Computed values

Co2ZnSn [P4/mmm] (no spin) was studied in DFT (PBE), where its average volume per atom equals 13.5 A^3/atom.
cubic SrPbTi2O6 [Fm-3m, cubic] ((001) biaxial strain, ε = +1%) was studied in DFT (PBEsol), where its average volume per atom equals 12.1 A^3/atom.
Within GFN1-xTB (tight binding), rhombohedral Bi2Te3 [R-3m, rhombohedral] is found to have an average volume per atom of 30.3 A^3/atom. Experiment gives Bi2Te3 (R-3m) a volume of 33.87 Å³/atom (diffraction).
rhombohedral SbFeO3 [R3m, rhombohedral] was studied in PET-OMat-S (machine-learned potential), where its average volume per atom equals 13.8 A^3/atom.